Computed values

According to r2SCAN, the (001) surface of K1 Sb1 Se2 [P2/c] (film thickness 18.8 Å) (remark: doubtful: it includes the strain energy of another functional's geometry) has a surface energy of 0.14 J m⁻².
According to HSE06@PBE, a neutral Te-on-Se antisite (3-fold site) in Sb2SeTe2 [P1] (30-atom cell) has a calculated HOMO-LUMO gap of 0.080 eV.
According to rev-vdW-DF2, CdHgZn3S5 [R3m] (remark: doubtful: it includes the strain energy of another functional's geometry) has a ΔH<sub>f</sub> of -0.72 eV per atom.
According to r2SCAN+D3(BJ), a two-dimensional (2D) nanosheet of Bi1 Sb1 Se2 Te1 [R3m] (1 monolayer) has a valence band maximum below the vacuum level of 5.77 eV.
At the LDA level, the (001) surface of zirconium nickel arsenide ZrNi<sub>4</sub>As<sub>2</sub> [P4<sub>2</sub>/mnm] (film thickness 9.3 Å) shows a calculated electronic band gap of 0.00 eV.
At the PBE level, a substitutional gallium impurity at the tin site (Ga<sub>Sn</sub>) in Ba<sub>2</sub>SnO<sub>4</sub> (barium orthostannate) [I4/mmm] (substituted fraction x = 1/5) shows a substitution energy of 1.56 eV.
According to PBEsol, Ga1 In2 Se1 Te2 [P3m1] has a lowest q = 0 optical phonon frequency ν<sub>opt</sub> (minus sign if imaginary) of 62.70 cm-1.
According to MACE-MPA-0 (machine-learned potential), the Rh-Pd compound RhPd<sub>2</sub> [P-3m1] has a V/N of 15.0 Å³/atom.
According to HSE06, a substitutional tantalum impurity at the chromium site (Ta<sub>Cr</sub>) in rubidium chromium chloride Rb<sub>3</sub>Cr<sub>2</sub>Cl<sub>9</sub> [P6<sub>3</sub>/mmc] (substituted fraction x = 1/4) has a calculated widest band gap in the vicinity of the Fermi level of 2.846 eV, a calculated HOMO-LUMO gap of 0.576 eV, a total magnetization of the cell of 11 μB and a maximum local spin moment of 3.271 μB.
According to PET-OMAD-S (machine-learned potential), the (100) surface of strontium zirconium titanium oxide Sr<sub>2</sub>ZrTiO<sub>6</sub> [I4/m] (film thickness 11.2 Å) has a surface energy of 1.07 J m⁻².
According to SCC-DFTB (tight binding), Ag (silver) [R-3m] has a V/N of 19.3 Å³/atom. In experiments on Ag (Fm-3m), the volume is 17.05 Å³/atom (293 K, diffraction).
According to PBE+D3(BJ), a neutral vacant selenium site (Va<sub>Se</sub>) (site 1 of 4) in Nb1 S4 Se4 W3 [P3m1] (periodic cell with 36 atoms) has a mean outward NN displacement Δr around the defect of 0.012 Å and a largest atomic shift in the host crystal of 0.014 Å.
At the PBE level, the (010) surface of cobalt nickel fluoride CoNiF<sub>4</sub> [Cmmm] (film thickness 10.0 Å) shows a maximum local spin moment of 2.723 μB, a DOS within ~0.2 eV of E<sub>F</sub> of 0.482 states/eV per atom and a spin polarization near E<sub>F</sub> of -100 %.
At the LDA level, the (110) surface of tin platinum sulfide SnPtS<sub>4</sub> [Imma] (film thickness 7.6 Å) shows a valence band maximum below the vacuum level of 5.99 eV.
At the PBE0@PBE level, the (110) surface of rock-salt barium sulfide (film thickness 13.3 Å) shows a calculated electronic band gap of 3.50 eV. Experimentally, bulk BaS (rock salt, Fm-3m) has a band gap of 3.8 eV (indirect).
At the LAK level, the tantalum niobium tungsten silicide TaNbW<sub>2</sub>Si<sub>8</sub> [P-1] shows a DOS within ~0.4 eV of E<sub>F</sub> of 0.225 states/eV per atom.
According to PBEsol, a substitutional nitrogen impurity at the oxygen site (N<sub>O</sub>) in Br2 Cu3 O4 Sr2 [I4/mmm] (x_N = 12.5%) (remark: doubtful) has a DOS within ~0.4 eV of E<sub>F</sub> of 0.291 states/eV per atom, a total magnetization of the cell of 1.111 μB and a maximum local spin moment of 0.543 μB.
According to B3LYP, the bismuth niobium vanadium oxide Bi<sub>2</sub>NbVO<sub>8</sub> [I-4m2] has a calculated electronic band gap of 4.12 eV.
According to HSE06@PBE, the (001) surface of MgZr2O5 [Cmcm] (5.2 Å film) has a valence band maximum below the vacuum level of 6.68 eV.
According to PW91, the (100) surface of Ge1 Si1 Ti1 [Fdd2] (film thickness 4.9 Å) (remark: doubtful: it includes the strain energy of another functional's geometry) has a surface energy of 1.07 J m⁻².
According to MACE-MPA-0 (machine-learned potential), the (001) surface of FeSi-type ruthenium monosilicide [P2<sub>1</sub>3] (film thickness 9.4 Å) has a surface energy of 2.05 J m⁻².
At the LDA level, a two-dimensional (2D) nanosheet of 1T-tantalum disulfide (N = 4 layers) shows a workfunction of 5.38 eV. When TaS2 (P-3m1) is measured, the work function is 5.2 eV.
At the PBE level, the gallium scandium indium nitride GaSc<sub>2</sub>InN<sub>4</sub> [P1] shows a calculated electronic band gap of 1.78 eV.
At the PBEsol level, Pb3SnS4 [Cmmm] shows a V/N of 25.2 Å³/atom.
According to PBE, a (110) film of MnNi2Si (about 8 Å thick, with Fe for the outermost Mn) has a workfunction of 4.67 eV.
At the PBEsol+U level, the mercury zinc selenide HgZnSe<sub>2</sub> [P6<sub>3</sub>mc] shows a calculated electronic band gap of 0.00 eV.
According to HSE06, a two-dimensional (2D) nanosheet of Bi<sub>2</sub>Te<sub>3</sub> (bismuth telluride) [R-3m] (N = 2 layers) has an electron affinity χ of 4.34 eV. As measured, Bi2Te3 (R-3m) has an electron affinity of 5.2 eV.
According to PET-MAD-S 1.6+D3(BJ) (machine-learned potential), GeHfSiN4 [P21/m] has a ΔH<sub>f</sub> of -1.04 eV per atom.
At the LDA level, a neutral vacant nitrogen site (Va<sub>N</sub>) (site 6 of 6) in Al1 B4 Ga1 N6 [Cm] (periodic cell with 36 atoms) (remark: doubtful) shows a total magnetization of the cell of 0.332 μB and a maximum local spin moment of 0.052 μB.
At the HSE06@PBE level, a two-dimensional (2D) nanosheet of 2H-molybdenum ditelluride (N = 3 layers) shows an electron affinity χ of 3.56 eV. Experimentally, MoTe2 (P63/mmc) has an electron affinity of 4.14 eV (film, 5.6 nm, UPS valence edge combined with the Tauc gap).
According to HSE06@PBE, As2 Ga3 Sb1 [Imm2] has a calculated lowest direct band-gap energy E<sub>dir</sub> of 0.739 eV.
According to PBE, the (11-20) surface of Cd2 Se1 Te1 [P3m1] (film thickness 4.5 Å) has a surface energy of 0.15 J m⁻².